When an isolated sheet of Br₄Nb₂S₃Se (Cm) (1-layer) is calculated with r²SCAN+D3(BJ), the IP is 5.85 eV.

When AsGa₂P(100) surface (Pmn2₁) (7.9 Å slab) is calculated with revPBE+D3(BJ), the IP is 5.28 eV.

When Ba₃In₂O₆(101) surface (I4/mmm) (12.4 Å slab) is calculated with rev-vdW-DF2, the IP is 4.63 eV.

We ran DFT-PBE on tetragonal rutile O₂Sn(100) surface (7.3 Å slab) and found that its IP is 7.97 eV. As measured, O2Sn (P42/mnm) has an ionisation energy of 8.6 eV.

When Pb₃Se₂Te(100) surface (Immm) (6.7 Å slab) is calculated with DFT-PBE, the IP is 4.44 eV.

When MgNbO₆Ta(100) surface (P-42₁m) (4.7 Å slab) is calculated with DFT (r2SCAN), the IP is 8.28 eV.

We ran hybrid DFT (HSE06) on an isolated sheet of Ga₃H₂P₃ (R3m) (2 layers thick) (remark: doubtful) and found that its IP is 3.16 eV.

When the (010) surface of alpha-SnS (Pnma) (8.0 Å film) is calculated with DFT (r2SCAN), the IP is 5.24 eV. Experimentally, SnS (Pnma) has an ionisation energy of 4.71 eV (single crystal, 300 K, XPS).

We ran DFT-PBE on AlGa₂N₃(11-20) surface (P3m1) (8.0 Å slab) and found that its IP is 5.58 eV.

When Pb₂SSe(110) surface (P2/m) (11.0 Å slab) is calculated with DFT (r2SCAN), the IP is 4.95 eV.

When a slab model of the (010) surface of InN₃ScY (around 7 Å in thickness, indices relative to the ordered structure's axes) is calculated with HSEsol, the IP is 4.55 eV.

When rutile O₂Ti(001) surface (8.8 Å slab) is calculated with HSE03, the IP is 7.21 eV. When it is measured, the ionisation energy is 7.36 eV (single crystal, (001) face, photoelectron spectroscopy).